First-principles data

| formula | space group | case | theory | remark | computed energy gap [eV] | experiment |
|---|---|---|---|---|---|---|
| Ru₃PtNi₃Ge₄ | P3m1 | -2.25% biaxial strain in the (0001) plane, other dimensions held | PBEsol | - | 0.00 | - |
| Te2MoO9 | P-3m1 | at 3 GPa | HSE06@PBE | - | 2.19 | - |
| Bi₂SeTe₂ | R3m | - | HSE06@PBE | - | 0.72 | Bi2SeTe2 (R-3m): band gap 0.3 eV |
| IrNi₃GeSi₃ | Pm | - | PBEsol | - | 0.00 | - |
| Zn5HgTe6 | P3m1 | - | PBE0@PBE | - | 1.78 | - |
| W₂MoCrN₄ | P3̄m1 | -3% uniaxial strain along [0001] | PBEsol | doubtful | 0.00 | - |
| NaTiNBr | R3m | -1.5% biaxial strain in the (0001) plane | PBEsol | - | 0.00 | - |
| Cd4P6ICl | C2 | - | GLLB-SC | - | 1.99 | - |
| Ga₂NAs | P3m1 | - | HSE06 | - | 0.00 | - |
| WMo₃O₁₂ | - | 2D form, +2% uniaxial strain in its plane, at right angles to a shortest lattice vector, other dimensions held | r2SCAN | - | 0.32 | - |
| bcc niobium metal | - | at 2 GPa | r2SCAN | - | 0.00 | Nb (Im-3m) at ambient pressure: band gap 0 eV (a metal, no gap) |
| Ba₂LaTaO₆ | R3̄ | - | PBE0@PBE | - | 6.12 | - |
| TaO2F | P42/mmc | +1.5% biaxial strain in the (001) plane | HSE06@PBE | - | 3.80 | unstrained TaO2F (Pm-3m): optical gap 4.1 eV (powder, diffuse reflectance) |
| copper dioxide | Cmcm | at 10 GPa | LDA | - | 0.00 | - |
| Mg₂Cd₄Se₃Te₃ | P3m1 | at 3 GPa | optB88-vdW | - | 0.64 | - |
| InAlN₂ | P3m1 | on the lattice of GaAlN2 | WC | - | 0.77 | Al0.5In0.5N (alloy, wurtzite, P63mc): optical gap 2.56 eV (film, sputtered on sapphire, degenerate n-type 10^20-10^21 cm-3, Burstein-Moss shifted) |
| Ga₃AlO₆ | Cm | +3.6% uniaxial strain along [100], other dimensions held | HSE06@PBE | - | 4.19 | Al0.5Ga1.5O3 (alloy, monoclinic beta, C2/m): band gap 5.15 eV (film, XPS energy loss onset) |
| TiW₂NbC₄ | Pmm2 | - | LDA | - | 0.00 | - |
| Ta₂Se₅ | Pmmn | - | LAK | - | 0.98 | - |
| Ba₂ZrTiO₆ | Pmm2 | at 9 GPa | PBE | - | 2.36 | Ba2ZrTiO6 (alloy, Pm-3m) at ambient pressure: band gap 3.3 eV (diffuse reflectance) |
| CaSrTi₂O₆ | P4/mmm | - | PBE0 | - | 3.97 | - |
| TiTaW2Co12 | Amm2 | +1.5% biaxial strain in the (001) plane | PBE | - | 0.00 | - |
| α-germanium monotelluride | - | - | GW (G0W0 from PBE) | - | 0.43 | band gap 0.6 eV (distorted rock salt) |
| Sn3SiC4 | P-43m | -2.4% biaxial strain in the (001) plane | HSE06 | - | 2.21 | - |
| tetragonal AgI | P4/nmm | - | r2SCAN | - | 1.63 | AgI (cubic): band gap 2.8 eV |
| InGaAl₂O₆ | R3 | - | HSE06@PBE | - | 4.61 | - |
| Ge3SnO8 | C2/m | - | WC | - | 1.04 | - |
| AlB₃N₄ | Imm2 | at 6 GPa | PBE+D4 | - | 3.00 | - |
| silver aluminum disulfide | P3m1 | - | PBEsol | - | 1.79 | AgAlS2 (I-42d): band gap 3.13 eV (single crystal, room-temperature gap) |
| In₂GaP₃ | Imm2 | +2.25% shear strain between [010] and [001] | PBEsol | - | 0.80 | - |
| zinc-blende InP | F-43m | +1.2% biaxial strain in the (001) plane | r²SCAN0 | - | 2.23 | unstrained InP (cubic (-43m), F-43m): band gap 1.35 eV |
| antifluorite dimagnesium stannide | Fm3̄m | at 0.5 GPa | LDA | - | 0.00 | Mg2Sn (Fm-3m) at ambient pressure: band gap 0.36 eV (indirect) |